DFT results

MgCd2Se3 (Imm2) by DFT (r2SCAN) → net moment 0.0 μB/atom
Y2Co7B3 (P6/mmm) by DFT (r2SCAN) → net moment 0.5 μB/atom; vs experiment: saturation moment per atom = 0.1767 μB (polycrystal, 4.2 K, magnetisation to 9 T)
ordered Sc0.5Al0.5N (Pna2_1) by r²SCAN+rVV10 → net moment 0.0 μB/atom
BiCu3S4 (I-42m) by DFT (r2SCAN) → net moment 0.0 μB/atom
Hf2B3 (Cmcm) by r²SCAN+rVV10 → net moment 0.0 μB/atom
Sc5Ge3 (P6_3/mcm) by DFT (r2SCAN) → net moment 0.0 μB/atom
Ca2Pt8Si (P-6m2) by DFT (r2SCAN) → net moment 0.0 μB/atom
YNiBiO (P4/nmm) by DFT (r2SCAN) (remark: the magnetic order is undecided) → net moment 0.2 μB/atom